First-principles data

Crystal	Space group	System	Theory	Remark	Result	lab value
orthorhombic Ba2Bi3	Immm, no. 71	+2% biaxial strain parallel to (001)	r2SCAN	without LO-TO splitting	top zone-centre optical mode 100 cm⁻¹	-
cubic AlCa2O6V	Fm-3m, no. 225	-	r2SCAN	-	atomic volume 10.4 Å3/atom	-
cubic AgNb6Pt	Pm-3, no. 200	-	PBEsol	-	formation enthalpy -0.14 eV/atom	-
Mg7ZnSn4	P-43m	-	PBEsol+D3(BJ)	without LO-TO splitting	top zone-centre optical mode 289 cm⁻¹	-
tetragonal Ag8Sc2TiZr	I4/mmm, no. 139	-	r2SCAN	-	density of states N(E) averaged over approximately EF ± 0.4 eV 0.378 states/eV per atom; degree of spin polarisation around EF 9.67 %; largest on-site spin moment 1.102 Bohr magnetons	-
rhombohedral Nb5Zr2	R-3m, no. 166	-	r2SCAN	-	atomic volume 19.2 Å3/atom	-
orthorhombic BiCuO4	Cmmm, no. 65	-0.5% biaxial strain parallel to (001)	r2SCAN	without LO-TO splitting	top zone-centre optical mode 619 cm⁻¹	-
hexagonal AgAuCs2Te2	P-6m2, no. 187	ε_[0001] = +1%, uniaxial	r2SCAN	-	lowest optical-branch frequency at the BZ center (negative for an imaginary mode) 29.95 cm⁻¹	-
orthorhombic InMgRu	Pmmm, no. 47	-	PET-OMat-S (machine-learned potential)	-	formation enthalpy -0.04 eV/atom	-
trigonal BaO2Zn	P3121, no. 152	-	r2SCAN	-	cell parameter a 5.880 angstrom; c lattice constant 6.729 angstrom; density 5.802 g cm⁻³; mean nearest-neighbor separation 2.105 angstrom	a = 5.886, c = 6.734 Å (diffraction)
TiCr3N4	Pm-3m	-	r2SCAN	not the ground state	atomic volume 9.2 Å3/atom	-
tetragonal AgAlGa4Te8	P-42m, no. 111	-	SevenNet-l3i5+D3(BJ) (machine-learned potential)	-	atomic volume 30.3 Å3/atom	-
Sc4Au6CuAg	I4mm	-	PBEsol	-	atomic volume 17.5 Å3/atom	-
MgCd4Te5	R3m	-	PET-MAD-S 1.6 (machine-learned potential)	-	Hill-averaged shear modulus GH 9.77 GPa; isotropic Young's modulus in the Voigt–Reuss–Hill (VRH) scheme 26.92 GPa; single-crystal elastic constant C11 53.72 GPa; single-crystal elastic constant C12 30.09 GPa; single-crystal elastic constant C13 26.68 GPa; single-crystal elastic constant C33 57.51 GPa	-
orthorhombic AlVW	Cmcm, no. 63	-	HSE06	without LO-TO splitting	top zone-centre optical mode 408 cm⁻¹	-
Ba2HoSbO6	Fm-3m	-	rVV10+U	not the ground state	magnetic moment per atom 0.40 Bohr magnetons per atom	-